r²SCAN+rVV10 run on Fe4AlGe [C2/m] finished: average volume per atom = 12 Å3/atom
r²SCAN run on Zr24W7MoN48 [Cm] finished: average volume per atom = 12 Å3/atom
r²SCAN run on YCuIn [P-62m] finished: average volume per atom = 21 Å3/atom
r²SCAN run on intermetallic Mg3Pt2Al [Fd-3m, #227] finished: average volume per atom = 17 Å3/atom [measured: volume 17.12 Å³/atom (diffraction)]
r²SCAN run on YRu4Sn6 [I-42m] finished: average volume per atom = 21 Å3/atom
r²SCAN run on intermetallic Fe3Rh [Fm-3m, #225] finished: average volume per atom = 13 Å3/atom
r²SCAN run on Ti2CuSi2 [P4/mbm] finished: average volume per atom = 14 Å3/atom
r²SCAN+rVV10 run on perovskite LaPdO3 finished: average volume per atom = 13 Å3/atom [measured: volume 12.86 Å³/atom (diffraction)]
r²SCAN+rVV10 run on intermetallic Gd3Mg3In2Pb [P-62m, #189] finished: average volume per atom = 26 Å3/atom
r²SCAN run on intermetallic Fe8Al3 [R-3m, #166] finished: average volume per atom = 12 Å3/atom
HSEsol run on rocksalt lead telluride [Fm-3m, #225] finished: average volume per atom = 33 Å3/atom [measured: volume 33.90 Å³/atom (diffraction)]
r²SCAN run on lanthanum magnesium nitride La3MgN [Pm-3m, #221] finished: average volume per atom = 28 Å3/atom
r²SCAN+rVV10 run on PdIn24As7Se48 [P1] finished: average volume per atom = 27 Å3/atom
r²SCAN run on Hf3Co2Zn3 [P-62m] finished: average volume per atom = 16 Å3/atom
r²SCAN run on vanadium telluride V9Te8 [P1, #1] finished: average volume per atom = 23 Å3/atom
r²SCAN run on intermetallic Mn5Ga2Al [I4/mmm, #139] finished: average volume per atom = 14 Å3/atom
r²SCAN+rVV10 run on barium hafnium sulfide Ba2Hf3S8 [C2/m, #12] finished: average volume per atom = 27 Å3/atom
r²SCAN+rVV10 run on intermetallic Ca16Mg7FeBi16 [P1, #1] finished: average volume per atom = 31 Å3/atom
r²SCAN run on MgIn2SnO6 [R3] finished: average volume per atom = 12 Å3/atom
r²SCAN run on Hg2SeS [P3121] finished: average volume per atom = 27 Å3/atom
r²SCAN run on cerium manganese copper phosphide Ce2Mn3Cu9P7 [P-6, #174] finished: average volume per atom = 15 Å3/atom [measured: volume 14.88 Å³/atom (173 K, diffraction)]
r²SCAN run on copper mercury indium sulfide Cu2HgIn2S5 [C222_1, #20] finished: average volume per atom = 22 Å3/atom
HSE06 run on BaMg3GeN4 [P-1, #2] finished: average volume per atom = 14 Å3/atom
r²SCAN+D4 run on zirconium tantalum selenide Zr3TaSe8 [R-3m, #166] finished: average volume per atom = 26 Å3/atom